{"formula": "SrTiO₃", "sg": "#74", "xc": "GGA-PBEsol", "crystallographic density Dx [g cm⁻³]": 5.161, "mean nearest-neighbor separation [Å]": 2.080, "unit-cell parameter a [Å]": 5.504, "unit cell dimension b [Å]": 7.775, "lattice parameter c [Å]": 5.518, "average of the 6 shortest interatomic distances from the Ti site [Å]": 1.952, "experiment": "SrTiO3 (Pm-3m): density 5.123 g/cm³ (298 K)"}
{"formula": "LaB₆", "sg": "#221", "case": "at 2.5 GPa", "xc": "MACE-MPA-0 (machine-learned potential)", "V/N [Å3/atom]": 10, "experiment": "LaB6 (Pm-3m) at ambient pressure: volume 10.26 Å³/atom (diffraction)"}
{"formula": "normal spinel MgGa₂O₄", "xc": "GGA-PBEsol", "remark": "without LO-TO splitting", "highest phonon wavenumber at q = 0 (without LO–TO splitting) [1/cm]": 679, "experiment": "MgGa2O4 (alloy, Fd-3m): highest zone-centre phonon 744 cm⁻¹ (Raman)"}
{"formula": "Ba₃ZrPb₂O₉", "sg": "#164", "xc": "r²SCAN", "ΔEf [eV/atom]": -2.5}
{"formula": "TlGaPAs", "sg": "#25", "case": "uniaxial strain ε = -1% along [001]", "xc": "DFT-LDA", "lowest q = 0 optical phonon frequency ν_opt (minus sign if imaginary) [1/cm]": 49.79}
{"formula": "B₆N₅As", "sg": "#189", "xc": "DFT-LDA", "V/N [Å3/atom]": 10}
{"formula": "MoSSe", "case": "freestanding sheet", "xc": "HSE06@PBE", "electron affinity (EA) [eV]": 3.7}
{"formula": "ordered Mg₀.₆Zn₀.₄O", "sg": "#71", "xc": "PBE+D3", "theoretical VBM–CBM gap [eV]": 2.5}
{"formula": "MgTiGeO₅", "sg": "#38", "case": "-1.2% isotropic strain within the (010) plane", "xc": "DFT-LDA", "theoretical lowest direct bandgap [eV]": 2.851}
{"formula": "CuPt-ordered InAs₀.₅Sb₀.₅", "case": "+0.8% isotropic strain within the (112̄0) plane", "xc": "GGA-PBEsol", "out-of-plane strain normal to (112̄0) [%]": -0.580}
{"formula": "ordered Si₀.₅Ge₀.₅", "sg": "#40", "case": "uniaxial strain ε = -1% along [010]", "xc": "Tersoff (force field)", "V/N [Å3/atom]": 21}
{"formula": "Bi₂Te₂S", "sg": "#166", "case": "+1.6% isotropic strain within the (0001) plane", "xc": "PBE+D3(BJ)", "out-of-plane strain normal to (0001) [%]": -1.904}
{"formula": "L12 Pt₃Sn", "sg": "#221", "xc": "PET-OMat-S (machine-learned potential)", "ΔEf [eV/atom]": -0.4, "experiment": "formation enthalpy -200 kJ/mol (give or take 0.022, at 298 K, by direct calorimetry)"}
{"formula": "Ge₂Bi₂Te₅", "sg": "#160", "case": "+2.25% biaxial strain parallel to (0001), zero out-of-plane strain", "xc": "PBE0", "remark": "doubtful: the step to a band edge, which was taken from another method's bands, may not hold here", "theoretical VBM–CBM gap [eV]": 0.7}
{"formula": "K₄AgAlSn₂", "sg": "#12", "xc": "GGA-PBEsol", "remark": "doubtful: the gap is so narrow that the bands may be inverted", "direction-averaged hole mass mh (harmonic mean) [m₀]": 0.824}
{"formula": "tetragonal perovskite BaTiO₃", "case": "-1.5% isotropic strain within the (100) plane", "xc": "revPBE", "direction-averaged hole mass mh (harmonic mean) [m₀]": 1.144}
{"formula": "In₂GaTe₂Se", "sg": "#71", "case": "uniaxial strain ε = -1.5% along [010]", "xc": "r²SCAN", "maximum first-shell bond length around gallium [Å]": 3.008, "average transverse strain [%]": 0.353}
{"formula": "dhcp Pd", "xc": "GGA-PBE", "N(E) within ~0.2 eV of EF [states/eV per atom]": 2.302}
{"formula": "TiSiO₄", "sg": "#216", "xc": "r²SCAN", "V/N [Å3/atom]": 21}
{"formula": "WVAs₂Cl₂", "sg": "#187", "xc": "r²SCAN", "N(E) within ~0.2 eV of EF [states/eV per atom]": 0.563}
{"formula": "AuBr", "case": "freestanding sheet", "xc": "GGA-PBEsol", "lowest q = 0 optical phonon frequency ν_opt (minus sign if imaginary) [1/cm]": 34.30}
{"formula": "TlGaBi2", "sg": "P4/mmm", "case": "+1.6% uniaxial strain along [100]", "xc": "GGA-PBEsol", "lattice parameter c [Å]": 4.995, "crystallographic density Dx [g cm⁻³]": 10.36, "mean nearest-neighbor separation [Å]": 3.333, "shortest center-to-vertex distance in the Bi coordination polyhedron [Å]": 3.333, "maximum first-shell bond length around bismuth [Å]": 3.460, "average transverse strain [%]": -0.883}
{"formula": "Cd3Bi2S2Cl8", "sg": "C2/m", "xc": "PBE+D3(BJ)", "ΔEf [eV/atom]": -1.0}
{"formula": "Al₃AsSb₂", "sg": "#44", "xc": "GW (G0W0 from PBE)", "theoretical lowest direct bandgap [eV]": 1.787}